crystal; symmetry; functional; remark; result; experiment
FrAgF5; C2/m; hybrid DFT (HSE06); -; ΔH_f -1.4 eV/atom; -
Ta4WN5; P-6m2; DFT-PBEsol; without LO-TO splitting; highest optical phonon frequency at Γ 621 cm^-1; -
LiFe2IO6; R3; LDA+U; -; highest spin magnetic moment among all atomic sites 4.101 Bohr magnetons; -
hafnium indium carbide; R-3m; DFT-PBEsol; -; "ρ_ab (phonon-limited, 300 K) 9.138 μΩ cm; ρ_ph(300 K) along c 40.17 μΩ cm; electron-phonon coupling constant λ 0.182; 300 K electron mean free path 16.31 nm"; Hf2InC (P63/mmc): resistivity 20 μΩ cm (polycrystal, 295 K)